Task: estimate the r²SCAN+rVV10 result for the yttrium gold fluoride YAuF₆ (P4/ncc).
Answer: computed bandgap 2.71 eV

Task: estimate the r2SCAN result for Cu3Ge (Pm-3m).
Answer: density 8.82 g/cm3, cohesive energy of the solid 3.86 eV atom⁻¹ and density of states at the Fermi energy 0.296 per eV per atom

Task: estimate the an optimally tuned hybrid (PBE-based) result for RbPO3 (Cmcm).
Answer: optimally tuned short-range exact-exchange fraction 36.9 % and spatial spread of the Wannier orbital on which the hybrid functional is tuned 0.88 Å²

Q: What does r²SCAN+U give for CaYFeO4 (P4/nmm)?
A: The bulk modulus K is 151 GPa.

Task: estimate the r²SCAN+rVV10 result for the niobium vanadium sulfide NbVS₃ (P312).
Answer: density 4.61 g/cm3, decomposition energy (negative if stable) 9 meV per atom, cohesive energy of the solid 5.55 eV atom⁻¹ and density of states at the Fermi energy 0.12 per eV per atom

Task: estimate the r²SCAN+rVV10 result for the praseodymium cobalt bromide Pr₆CoBr₁₀ (P-1).
Answer: bulk modulus K 19 GPa

Q: What does r²SCAN+rVV10 give for CuTaF8 (Immm)?
A: The density is 5.15 g/cm3, the decomposition energy (negative if stable) is 212 meV per atom and the cohesive energy of the solid is 4.52 eV atom⁻¹.

Q: What does r²SCAN+rVV10 give for the Mg-Ag-Bi compound MgAgBi (F-43m)?
A: The volume per atom is 26.1 Å3/atom.

Task: estimate the r2SCAN result for the calcium yttrium antimonide Ca₃Y₂Sb₄ (P2₁/c).
Answer: formation energy per atom -1.29 eV atom⁻¹

Q: What does a search for hops corrected in HSE06 (with a learned potential, which alone relaxed some or all structures) give for RbLiCl2 (Cmcm) (ion: Li, by: vacancy, directions: 1)?
A: The HSE06 migration energy for vacancy-mediated Li diffusion along the most favorable pathway is 0.41 eV.

Q: What does r2SCAN give for a Li₃WO₅H(10-10) slab (P6₃mc)?
A: The ionization potential is 7.51 eV.

Q: What does r2SCAN give for alpha-zinc orthophosphate (C2/c)?
A: The magnetization M is 0.00 μ_B/atom.

Task: estimate the r2SCAN result for ThCuAsSe (P21/c).
Answer: volume per atom 22.0 Å3/atom

Q: What does r²SCANh give for NbO2 (I41/amd)?
A: The volume per atom is 11.7 Å3/atom.
In the lab, NbO2 (I41/a) shows a volume of 11.72 Å³/atom (diffraction).

Q: What does r2SCAN give for HfAg₂GeO₅ (Pnma)?
A: The magnetization M is 0.00 μ_B/atom.

Task: estimate the r2SCAN result for Cr5Ge (C2/c).
Answer: volume per atom 13.5 Å3/atom